Computed values

We ran BLYP on Ga1 Ir1 Mg1 (space group I4mm) and found that its volume is 16 Å³ per atom.
When Ge2 Ti1 Zr1 (space group P2/m) is calculated with r2SCAN, the volume is 18 Å³ per atom.
We ran PBEsol on Bi3 Cs1 Zn4 (space group P4/mmm) and found that its volume is 29 Å³ per atom.
We ran PBEsol+D3 on Rb1 S1 Tl1 (space group P3m1) and found that its volume is 33 Å³ per atom.
When Cu2 Mg1 Sr1 (space group R-3m) is calculated with MACE-MPA-0 (machine-learned potential), the volume is 24 Å³ per atom.
When Mg3 Pt2 Sc3 (space group P-62m) is calculated with r²SCAN+rVV10, the volume is 20 Å³ per atom.
When Al2 Se4 Sr1 (space group Cccm) is calculated with PET-OMat-S (machine-learned potential), the volume is 28 Å³ per atom.
We ran BLYP on Pb2 S3 Sn1 (space group Immm) (ε_biax = +1% in the (010) plane) and found that its volume is 29 Å³ per atom.
When Ba2 H7 Re1 (space group Cm) (ε_biax = +0.8% in the (001) plane) is calculated with vdW-DF3-opt2, the volume is 14 Å³ per atom.
We ran rVV10 on Ga5 In1 Se3 Te3 (space group Cm) (uniaxially strained by -1% along [010]) and found that its volume is 29 Å³ per atom.
When Cu6 Ga1 Zn1 (space group P-6m2) is calculated with SCAN+rVV10, the volume is 12 Å³ per atom.
We ran r²SCAN+rVV10 on Co1 Ti2 (space group I4/mmm) (at 8 gigapascals) and found that its volume is 14 Å³ per atom. In the lab, Co1 Ti2 (Fd-3m) at ambient pressure shows a volume of 12.70 Å³/atom (diffraction).